Within rVV10, PtVTe3S [P3m1] is found to have a B_0 of 45 GPa.

Within DFT (PBEsol), CuPt-ordered InAlP2 [R3m, #160] (+2% [0001] uniaxial strain) is found to have a cell volume per atom of 23.0 Å³/atom.

C3 Ge1 Si3 Sn5 [P31m, #157] was studied in hybrid DFT (HSE06), where its cell volume per atom equals 20.4 Å³/atom.

C1 Hf3 N2 [Immm, #71] (fixed Hf3BN2 cell) was studied in PET-OMAD-S (machine-learned potential), where its lowest ω_opt(Γ) (< 0 if imaginary) equals 125.5 cm^-1.

Mg3 S1 Se2 [Immm, #71] (under biaxial strain of -1% in the (001) plane) was studied in DFT (LDA), where its cell volume per atom equals 18.9 Å³/atom.

O6 Ta1 Ti1 V1 [P4_2nm, #102] was studied in MACE-MPA-0 (machine-learned potential), where its lowest ω_opt(Γ) (< 0 if imaginary) equals 31.56 cm^-1.

AlN [Fm-3m] (at 20 GPa) was studied in hybrid DFT (HSE06), where its theoretical E_g^dir equals 8.350 eV. Experimentally, AlN (F-43m) has a smallest direct gap of 5.93 eV (film, spectroscopic ellipsometry).

Sr2Ag2SeTeF2 [P4mm] was studied in PET-MAD-S 1.6 (machine-learned potential), where its lowest ω_opt(Γ) (< 0 if imaginary) equals 53.32 cm^-1.

Within OFR2, Ni2AuPb [P4/mmm] is found to have a ΔE_f of 0.15 eV atom⁻¹.

As1 Cs1 Li4 P1 Rb1 [Pmm2, #25] was studied in rSCAN, where its ΔE_f equals -0.65 eV atom⁻¹.

Within SCAN0, H1 S1 Y1 [P6_3/mmc, #194] (under biaxial strain of +2% in the (11-20) plane) is found to have a theoretical E_g^dir of 3.876 eV, an energy relative to the unstrained structure of 7.011 meV atom⁻¹ and a ⟨σ_∥⟩ (tension positive) of 4.114 GPa.

Cu1 La2 Os1 Si6 [Amm2, #38] was studied in DFT (r2SCAN), where its ΔE_f equals -0.57 eV atom⁻¹.